Compound	Symmetry	Case	Method	Remark	Result	expt.
wurtzite GaAs	P63mc	(10-10) surface, 14.0 Å film	DFT (PBEsol)	-	valence band maximum below the vacuum level 4.93 eV	GaAs (F-43m): ionisation energy = 5.47 eV (vacuum-cleaved surface)
alpha-cristobalite SiO2	P41212	Bi substituting for Si, 1 in 8	DFT (PBEsol)	-	net μ_spin per cell 1 μ_B; largest local spin magnetic moment μ_spin 0.177 μ_B	-
SnGe3	P3m1	-	DFT (PBEsol)	-	density of states within about 0.4 eV of the Fermi energy 0.132 states/eV per atom	-
SrCoO2	P3121	-	DFT-LDA	-	density 5.418 g cm⁻³; mean NN distance 1.978 Å; lattice parameter along the a axis 5.422 Å; unit-cell parameter c 6.449 Å; average nearest-neighbor distance around Sr (CN = 14) 2.913 Å	-
(100)-oriented PtNiSi2 surface	Pmn2_1	3.5 Å thick film	DFT-LDA	-	density of states within about 0.2 eV of the Fermi energy 0.640 states/eV per atom	-
CdHgZn3S5	R3m	-	DFT (PBEsol)	-	formation enthalpy -0.62 eV atom⁻¹	-
GaBi	-	(110) film, film thickness ~9 Å	DFT (PBE)	-	conduction band minimum below the vacuum level 3.67 eV	-
ordered MoS1.5Se0.5	P3m1	neutral sulfur-on-molybdenum antisite (S_Mo) (next to 6 S), supercell size: 24 atoms, reference: pure elements	PET-OMat-S (machine-learned potential)	doubtful: it includes the strain energy of another functional's geometry	formation energy 6.40 eV	-
ordered Sn0.5Ge0.5Te	Cm	-	revPBE	-	volume per atom 32.4 Å³ per atom	-
ordered InSe0.5S0.5	P-3m1	sheet, 3-layer stack	HSE06@PBE	doubtful	valence band maximum below the vacuum level 6.01 eV	-
MgGeO3	C2/m	-	rigid-ion Morse (force field)	-	volume per atom 10.7 Å³ per atom	MgGeO3 (C2/c): volume = 10.88 Å³/atom (293 K, diffraction)
TaNbC2	P-6m2	(11-20) surface, 9.1 Å film	SevenNet-l3i5 (machine-learned potential)	-	surface energy 2.18 J/m²	-
ordered NiGe0.5Si0.5	Pmc2_1	-	DFT (PBEsol)	-	formation enthalpy -0.45 eV atom⁻¹	-
Ni2Cu3	R-3m	-	DFT (PBEsol)	-	lattice parameter along the a axis 2.480 Å; unit-cell parameter c 30.56 Å; density 9.426 g cm⁻³; mean NN distance 2.480 Å; shortest interatomic distance d_min 2.480 Å	-
(100)-oriented ordered Sc0.8In0.2N surface	C2/m	18.4 Å thick film	HSE06+D3(BJ)	-	calculated minimum direct band gap 1.114 eV	-
Sb2Te3	Pnma	sheet, 2-layer stack	HSE06@PBE	-	conduction band minimum below the vacuum level 3.89 eV	-
Pd6InPb	P4/mmm	-	DFT-LDA	-	E_mix (ref. Pd3In and Pd3Pb, both Pm-3m) 4.742 meV atom⁻¹	-
TiSnS4	Imma	(110) surface, 7.5 Å film	DFT (PBEsol)	-	calculated band gap 0.59 eV	-
NbMoS3Se	P3m1	-	r2SCAN meta-GGA	-	density of states within about 0.4 eV of the Fermi energy 0.348 states/eV per atom	-
CdI2-type HfS2	-	sheet, 3-layer stack	DFT-LDA	-	calculated minimum direct band gap 1.736 eV	-
marcasite FeS2	Pnnm	(001) surface, 8.5 Å film	DFT (PBE)	doubtful	surface energy 1.36 J/m²	-
(110)-oriented CoFe3 surface	P4/mmm	7.9 Å thick film	DFT (PBEsol)	-	net magnetization 2.36 Bohr magnetons per atom	-
ordered Ge0.75Si0.25O2	Cmmm	antimony replacing germanium (Sb_Ge) (site 1 of 2), 1 out of 6	DFT (PBE)	doubtful	calculated max. energy gap near EF 0.999 eV	-
(100)-oriented ordered Zr0.5Ti0.5Si surface	Pmn2_1	7.4 Å thick film	rev-vdW-DF2	-	workfunction 3.97 eV	-
(001)-oriented NaCl-type SnTe surface	-	12.8 Å thick film	DFT (PBEsol)	doubtful: it includes the strain energy of another functional's geometry	surface energy 0.21 J/m²	-
(110)-oriented rock-salt LiCl surface	-	10.7 Å thick film	HSE06@PBE	-	conduction band minimum below the vacuum level 1.33 eV	-
ordered Sb2S1.5Se0.5Te	Pm	sheet, 3-layer stack	DFT-LDA	doubtful	valence band maximum below the vacuum level 4.91 eV	-
(11-20)-oriented HgZn2Te3 surface	P3m1	6.6 Å thick film	HSE06@PBE	-	calculated band gap 2.12 eV	-
KRbSn2O3	R-3m	-	DFT (PBEsol)	doubtful	average ε∞ 5.271; directionally averaged long-wavelength refractive index 2.296	-
Ag6InSn	Pmm2	-	r²SCAN+rVV10	-	density of states within about 0.4 eV of the Fermi energy 0.276 states/eV per atom	-
ordered In0.5Ga0.5S	-	sheet	PBE+D4	doubtful	valence band maximum below the vacuum level 6.52 eV	-
ZrCl	-	sheet	DFT (PBEsol)	-	lattice parameter along the a axis 3.391 Å; geometric thickness (center to center of the outermost atoms) 5.824 Å	-